r2SCAN+rVV10 predicts that ScAuGe (scandium gold germanide) [No. 186] has a cell volume per atom of 18.4 Å³ per atom. Measurements on it find a volume of 18.34 Å³/atom (diffraction).
r²SCAN gives LiPtH2 [R-3m] a cell volume per atom of 8.6 Å³ per atom.
r2SCAN+rVV10 gives Y₂O₂IBr [No. 99] a cell volume per atom of 21.9 Å³ per atom.
r²SCAN predicts that CaHgSn₂O₆ (calcium mercury tin oxide) [No. 31] has a cell volume per atom of 12.5 Å³ per atom.
r²SCAN predicts that Ba2BiRhO6 [Fm-3m] has a cell volume per atom of 15.1 Å³ per atom.
r2SCAN+rVV10 predicts that Cu₂BeI₄ (copper beryllium iodide) [No. 121] has a cell volume per atom of 28.8 Å³ per atom.
r²SCAN gives Y₃Ge₅ (yttrium germanide) [No. 189] a cell volume per atom of 21.5 Å³ per atom.
r²SCAN predicts that ordered Ba₀.₅Sr₀.₅Si₂ [No. 191] has a cell volume per atom of 23.8 Å³ per atom.
r²SCAN gives Cs₂Na₃(CN₂)₂(N₃) [No. 42] a cell volume per atom of 16.4 Å³ per atom.
r2SCAN+rVV10 gives calcium dichloride [No. 225] a cell volume per atom of 24.6 Å³ per atom. As measured, CaCl2 (Pnnm) has a volume of 28.09 Å³/atom (diffraction).
r²SCAN gives CaNi2B2 [I4/mmm] a cell volume per atom of 12.3 Å³ per atom.
HSE predicts that Mg₆GeN₂S [No. 123] has a cell volume per atom of 14.8 Å³ per atom.
GGA-PBEsol gives tetragonal barium dioxide [No. 139] a cell volume per atom of 16.0 Å³ per atom. Experiment gives BaO2 (I4/mmm) a volume of 16.52 Å³/atom (diffraction).
r²SCAN gives RbAc₂CuSe₄ (rubidium actinium copper selenide) [No. 63] a cell volume per atom of 31.9 Å³ per atom.
r2SCAN+rVV10 gives Sr3PbSe [Pm-3m] a cell volume per atom of 38.9 Å³ per atom.
r2SCAN+rVV10 gives Y4Ru3Cl2 [I4/mmm] a cell volume per atom of 20.7 Å³ per atom.
r²SCAN predicts that Tl₂Te₂Br [No. 139] has a cell volume per atom of 35.0 Å³ per atom.
r²SCAN gives Bi₂ScGaO₆ (bismuth scandium gallium oxide) [No. 146] a cell volume per atom of 12.9 Å³ per atom.
r2SCAN+rVV10 gives Zn₂AlPS₂ [No. 156] a cell volume per atom of 19.7 Å³ per atom.
r2SCAN+D4 gives Hg₂AsCl [No. 10] a cell volume per atom of 28.0 Å³ per atom.
vdW-DF3-opt2 gives SrSn₂P₂ (strontium tin phosphide) [No. 166] a cell volume per atom of 26.0 Å³ per atom.
r2SCAN+rVV10 gives InI3 [R-3] a cell volume per atom of 39.0 Å³ per atom.
r2SCAN+rVV10 predicts that YTl₃O (yttrium thallium oxide) [No. 129] has a cell volume per atom of 23.9 Å³ per atom.
GGA-PBEsol predicts that Cs₂VOF₅ [No. 107] has a cell volume per atom of 19.8 Å³ per atom.
GGA-PBEsol predicts that NaFe2As2 [I4/mmm] has a cell volume per atom of 15.8 Å³ per atom.
r²SCAN predicts that Zr₅Pb₃N (zirconium lead nitride) [No. 193] has a cell volume per atom of 20.6 Å³ per atom.
r2SCAN+rVV10 gives ordered Cs₀.₅Na₀.₅H [No. 129] a cell volume per atom of 21.9 Å³ per atom.
r2SCAN+rVV10 predicts that PtPoTe [No. 164] has a cell volume per atom of 26.2 Å³ per atom.
r²SCAN gives B2 lithium auride a cell volume per atom of 14.8 Å³ per atom.
r2SCAN+rVV10 gives LaAu₅ intermetallic [No. 191] a cell volume per atom of 20.7 Å³ per atom.
r²SCAN predicts that LaZr₂Os₅Ir intermetallic [No. 107] has a cell volume per atom of 17.8 Å³ per atom.
r2SCAN+rVV10 gives RaGa₂H (radium gallium hydride) [No. 156] a cell volume per atom of 22.7 Å³ per atom.